At the DD-r²SCANH level, GaB2N2P (I-4m2) (-1% biaxial strain in the (110) plane) shows a calculated energy band gap of 1.95 eV.
According to r²SCAN+SOC, Ta2IrPtCu2Al2 (P-4m2) has a calculated energy band gap of 0.00 eV.
According to HSE06, Ca2LaNbO6 (R3) has a calculated energy band gap of 5.33 eV.
According to mBJ, In6WO12 (R-3) (-3.6% uniaxial strain along [0001]) has a calculated energy band gap of 4.09 eV.
In experiments on unstrained SiO2 (P42/mnm), the optical gap is 8.75 eV (single crystal, 290 K, optical absorption threshold). At the HSE06 level, stishovite (silicon dioxide) (P42/mnm) (-1% uniaxial strain along [100]) shows a calculated energy band gap of 7.71 eV.
According to GW (G₀W₀@r²SCAN), Li2H4O2BrI (Pmm2) has a calculated energy band gap of 6.52 eV.
In the lab, RuAl (Pm-3m) shows a band gap of 0 eV (metallic, no gap). At the HISS level, RuAl (P213) shows a calculated energy band gap of 0.00 eV.
At the LDA level, FeMn4 (I4/m) (at 12 GPa) shows a calculated energy band gap of 0.00 eV.
At the GFN1-xTB (tight binding) level, B2NP (P-4m2) (+2.4% biaxial strain in the (110) plane, other dimensions held) shows a calculated energy band gap of 2.38 eV.
At the r²SCAN level, NiCu2In4 (R-3m) (+2% biaxial strain in the (0001) plane) shows a calculated energy band gap of 0.00 eV.
According to HSE06, ZrIrAgIn (F-43m) (on the lattice of ZrIrCuIn) has a calculated energy band gap of 0.00 eV.
At the HSE06+D3(BJ) level, GaBNAs (P-6m2) (+1% biaxial strain in the (0001) plane) shows a calculated energy band gap of 0.43 eV.